DFT results

Compound; Symmetry; System; expt.; Method; Remark; Calculated bandgap [eV]
realgar (arsenic(II) sulfide); P21/c, #14; +5.4% shear strain between [010] and [001]; unstrained AsS (realgar, P21/c): band gap 2.5 eV; PBE0@PBE; -; 2.90
vacancy-ordered double perovskite cesium hexaiodoplatinate; -; +2.4% biaxial strain in the (001) plane; unstrained Cs2PtI6 (Fm-3m): optical gap 1.3 eV (powder, UV-vis-NIR with integrating sphere); LDA; -; 0.38
rhombohedral Ga2TeSe; R3m, #160; -; GaTe0.5Se0.5 (alloy, monoclinic, C2/m): band gap 1.8 eV (nanostructure, photoluminescence); PBE+D3; -; 0.40
trigonal In4Ga4SSe7; P3m1, #156; +1.5% biaxial strain in the (0001) plane; -; PBEsol; -; 0.25
w-boron nitride; -; -; BN (hexagonal, P63/mmc): band gap 6.4 eV (approximate); GW (G0W0 from PBE); -; 6.73
Sr2ZnBi2; Ibam; +1.2% uniaxial strain along [001]; -; PBE+D3; -; 0.00
hexagonal NbWO4; P-6m2, #187; +1.5% biaxial strain in the (0001) plane; -; LDA; -; 0.00
trigonal dimagnesium silicate; P-3m1, #164; started as C2/m; Mg2SiO4 (forsterite, Pnma): band gap 8.7 eV (300 K, normal-incidence specular reflectance); HSE06@PBE; -; 6.33
tetragonal strontium magnesium tungstate; I4/m, #87; -; optical gap 3.6 eV (onset of absorption, approximate); PBE0@PBE; -; 5.61
tetragonal Zr2AsN2; I4/mmm, #139; at 2 GPa; -; LDA; -; 0.00
AgNO3; R-3c; -; -; PBEsol; -; 1.50
cubic rubidium aluminate; Fd-3m, #227; -; -; HSE06@PBE; -; 5.11
rhombohedral ScCrFeCoO6; R3, #146; +2.25% shear strain between [1-100] and [0001]; -; HSE06; -; 3.07
hexagonal Mo3ReS8; P-6m2, #187; -1.5% uniaxial strain along [1-100]; -; GFN1-xTB (tight binding); doubtful: it relaxed to a cell whose proportions differ from the given one's by over 8%; 0.00
tetragonal copper(II) oxide; P4/nmm, #129; -; -; PBEsol; -; 0.00
orthorhombic W3ZrSe8; Pmm2, #25; +0.5% uniaxial strain along [001]; -; PBE+D3(BJ); -; 0.00